* rubidium aluminum hafnium sulfide RbAlHf2S6 (P4/mmm, No. 123): SevenNet-l3i5+D3(BJ) (machine-learned potential) Voigt–Reuss–Hill shear modulus 31.92 GPa, modulus of elasticity (Hill average) 82.78 GPa, elastic tensor component C11 117.8 GPa, elastic tensor component C12 54.27 GPa, elastic tensor component C13 25.79 GPa, elastic tensor component C33 163.6 GPa
* barium strontium silver oxide BaSrAg4O4 (I-4m2, No. 119): MACE-MPA-0 (machine-learned potential) average volume per atom 18.7 Å^3/atom
* intermetallic Nb3TaAl8 (Cm, No. 8): DFT (PBEsol) Nb–neighbour distance averaged over the 12 closest atoms 2.844 Å
* BP, slab cut parallel to the (10-10) plane, thickness ≈ 8 Å: DFT (PBEsol) lattice parameter a 3.180 Å, unit cell dimension b 5.275 Å, average nearest-neighbour interatomic distance 1.899 Å, thickness d from the bottommost to the topmost atom 6.446 Å
* Zr2Ta5C7 (C2/m), B substituting for C (site 3 of 4), 1 in 21: r2SCAN meta-GGA lattice parameter a 5.549 Å, unit cell dimension b 3.202 Å, c-axis length 18.44 Å, average distance from the impurity site to the 6 nearest atoms 2.253 Å, ΔV_atom/V_atom 0.384 %
* Sn2SiGe3 (Cm): PET-OMat-S (machine-learned potential) bulk modulus 51 GPa
* VMnSi4 (C2/m), (100) surface, 15.1 Å film: DFT-LDA (remark: doubtful) calculated band gap 0.00 eV
* GeSi2C2Sn (P3m1, No. 156), (11-20) facet, film thickness 3.5 Å: r²SCAN+D3(BJ)-ATM E_vac − E_CBM 4.07 eV
* C, As substituting for C in a sheet, 1 in 32: revPBE+D3(BJ) (remark: doubtful) E_vac − E_CBM 4.12 eV
* vanadium molybdenum sulfide VMo3S8 (Pm, No. 6): rVV10 average volume per atom 18.4 Å^3/atom
* MgCdZn2O4 (Pmm2), In substituting for Cd, under -3% of biaxial strain in the (100) plane ({100} on the underlying tetragonal axes), 1 in 4: DFT (PBE) (remark: doubtful: it includes the strain energy of another functional's geometry) ΔE_sub -0.51 eV
* Si5C4Ge (I-4, No. 82): HSE06@PBE calculated maximum gap around the Fermi energy 1.649 eV, calculated HOMO-LUMO gap 1.649 eV
* potassium chloride KCl, slab cut parallel to the (110) plane, thickness ≈ 8 Å: DFT (PBE) ionization potential 5.53 eV
* Ga2PSb (Pmn21), (100) surface, 8.3 Å film: MACE-MPA-0+D3(BJ) (machine-learned potential) E_surf 0.61 J m-2
* hafnium titanium sulfide HfTiS4, two-dimensional crystal: HSE06 hybrid DFT E_vac − E_CBM 5.38 eV
* intermetallic Mg3Au (P6_3/mmc, No. 194), (0001) facet, film thickness 8.5 Å: DFT (PBE) calculated band gap 0.00 eV
* hafnium niobium tungsten nitride Hf2Nb3WN6 (P3m1, No. 156), vanadium at the tungsten position, 1 out of 4: DFT (PBE) ΔE_sub -2.19 eV
* LiGaSe2 (R3m), (11-20) surface, 10.1 Å film: MS2 (remark: doubtful: it includes the strain energy of another functional's geometry) E_surf 0.26 J m-2
* strontium hafnium tin oxide Sr2HfSnO6 (I4/m, No. 87), (100) facet, film thickness 5.7 Å: DFT (PBEsol) E_surf 1.14 J m-2
* diamond cubic Si (Fd-3m), (110) surface, 11.5 Å film, hydrogen-capped: revTPSS calculated smallest direct gap 0.940 eV; vs measured: bulk Si (Fd-3m): smallest direct gap 3.48 eV
* InBPSb (P3m1, No. 156), (11-20) facet, film thickness 3.9 Å: DFT (PBE) average nearest-neighbour interatomic distance 2.125 Å, height difference between the highest and lowest nuclei in the film 2.512 Å, minimum distance between any two atoms 1.873 Å
* Ti6CN5 (P2/m, No. 10): DFT (PBE) DOS within ~0.4 eV of E_F 0.392 states/eV per atom
* NaLuS2 (R-3m): DFT (PBE) lattice parameter a 3.906 Å, c-axis length 20.02 Å; vs measured: a = 3.891 Å (X-ray diffraction)
* cobalt nickel silicide CoNi2Si6 (Immm, No. 71), (001) facet, film thickness 17.0 Å: DFT (PBEsol) average nearest-neighbour interatomic distance 2.295 Å, height difference between the highest and lowest nuclei in the film 15.13 Å, minimum distance between any two atoms 2.244 Å